Task: estimate the PBE result for hafnium diboride (space group P6/mmm) (16 GPa).
Answer: cell volume per atom 9 Å³ per atom
In experiments on HfB2 (P6/mmm) at ambient pressure, the volume is 9.90 Å³/atom (diffraction).

Q: What does PET-OMat-S (machine-learned potential) give for Fe3Mn3Ni4 (space group P4/mmm)?
A: The cell volume per atom is 11 Å³ per atom.

Task: estimate the PBE result for Ti3Nb2N5 (space group R-3m) (-1.2% biaxial strain in the (10-10) plane).
Answer: cell volume per atom 10 Å³ per atom

Q: What does PBEsol give for C2SiZr (space group P3m1) (-2% (0001) biaxial strain)?
A: The cell volume per atom is 13 Å³ per atom.

Q: What does LAK give for AlInO3 (space group R3c)?
A: The cell volume per atom is 10 Å³ per atom.

Task: estimate the PBE result for GaAlBi2 (space group P3m1) (-1.5% uniaxial strain along [0001]).
Answer: cell volume per atom 33 Å³ per atom

Task: estimate the LDA result for Sn4Si4C5Ge3 (space group P3m1) (at 6 GPa).
Answer: cell volume per atom 15 Å³ per atom

Q: What does r2SCAN give for Co8MoNb3 (space group P-4m2) (remark: doubtful)?
A: The cell volume per atom is 13 Å³ per atom.